At the DFT-r2SCAN level, Ba3Co2Si2F4 [No. 139] shows a ρ of 5.08 g/cm³, an energy relative to competing phases of 63 meV/atom, a cohesion energy of 5.00 eV/atom and a N(EF) of 0.21 per eV per atom.

According to r2SCAN+U, with Eu²⁺ and U = 5 eV, Eu3GeS4Br2 [No. 157] has an energy position of the first unoccupied 4f state from r²SCAN+U of 11.1 eV and a position of the highest occupied 4f level (r2SCAN+U) of 0.8 eV.

According to DFT-r2SCAN, Nd2CrN3S [No. 129] has a ρ of 6.68 g/cm³ and a N(EF) of 0.34 per eV per atom.

At the DFT-r2SCAN level, the rhenium boride Re3B [No. 12] (nonmagnetic calculation) shows a mean atomic volume of 12.3 Å³/atom. In experiments on Re3B (Cmcm), the volume is 12.21 Å³/atom (diffraction).

According to DFT-r2SCAN, intermetallic Ca6La3Os [No. 11] has a max. atomic moment of 0.10 μ_B, a Js of 0.02 T, an abs((N_↑ − N_↓)/(N_↑ + N_↓)) at EF of 1 % and an energy gain of the FM state over the most stable alternative spin configuration of 34 meV per magnetic atom.

At the DFT-r2SCAN level, Rb2Cu3AlF12 [C2] shows a magnetic moment per atom of 0.00 μB per atom.

According to r2SCAN+rVV10, KSi2O4Cl [No. 12] has a magnetic moment per atom of 0.00 μB per atom.

According to DFT-r2SCAN, Co2TiSi [Fm-3m] has a heat of formation of -0.69 eV/atom. In the lab, Co2TiSi (Fm-3m) shows a formation enthalpy of -245.6 kJ/mol, or -0.6364 eV/atom (powder, 298 K, high-temperature direct synthesis calorimetry).